As measured, C18H16CoN6O2S2 (P-1) has a volume of 10.66 Å³/atom (173 K, diffraction). C18H16CoN6O2S2 [P-1] was studied in r2SCAN+rVV10, where its volume equals 10.2 Å³ per atom.